First-principles data

1. FePd$_{2}$Pt (space group Fmmm), spins alternating (001) planes: PBE magnetic moment 0.00 μB per atom
2. NaCrTeS$_{4}$ (space group P2/m): PBEsol magnetic moment 0.43 μB per atom
3. MnSnTe3 (space group R3): PBE magnetic moment 0.63 μB per atom
4. spinel Sc$_{2}$MnS$_{4}$: r2SCAN magnetic moment 0.71 μB per atom
5. MnFeNi$_{6}$ (space group P4/mmm), +0.5% biaxial strain in the (001) plane: PBEsol magnetic moment 1.23 μB per atom
6. Ir$_{3}$Co$_{5}$ (space group Cmm2): PBE magnetic moment 0.90 μB per atom
7. Cr$_{4}$MoN$_{5}$ (space group R$\bar{3}$m): PBE magnetic moment 1.04 μB per atom
8. NiPd (space group P$\bar{6}$m2): PBE magnetic moment 0.54 μB per atom
9. CrMnTe$_{2}$ (space group P4/mmm): WC magnetic moment 2.15 μB per atom
10. LiRu$_{3}$Si$_{2}$ (space group P6/mmm): PBE magnetic moment 0.18 μB per atom
11. Sr$_{2}$CuCrO$_{4}$ (space group P4/mmm): PBE (remark: not the ground state) magnetic moment 0.46 μB per atom
12. MgEr (space group Pm$\bar{3}$m): PBEsol+U magnetic moment 1.59 μB per atom
13. cubic perovskite LaFeO$_{3}$, at 2 GPa: PBE magnetic moment 0.64 μB per atom; vs measured: LaFeO3 (orthorhombic perovskite, Pnma) at ambient pressure: saturation moment per atom = 0.0088 μB (single crystal, in a saturating field, weak ferromagnetic moment of canted antiferromagnet, bulk)
14. L10 NiFe (space group P4/mmm), +1.5% uniaxial strain along [100]: LDA (VWN) magnetic moment 1.55 μB per atom; vs measured: unstrained Fe0.5Ni0.5 (alloy, Fm-3m): saturation moment per atom = 1.69 μB (experimental value quoted from Swartzendruber et al.)
15. SnRuSr2O6 (space group No. 12), biaxial ε∥ = -1%, (100) plane: LDA magnetic moment 0.20 μB per atom
16. MgFe$_{6}$Ga$_{6}$ (space group P6/mmm): PBE (remark: doubtful) magnetic moment 0.82 μB per atom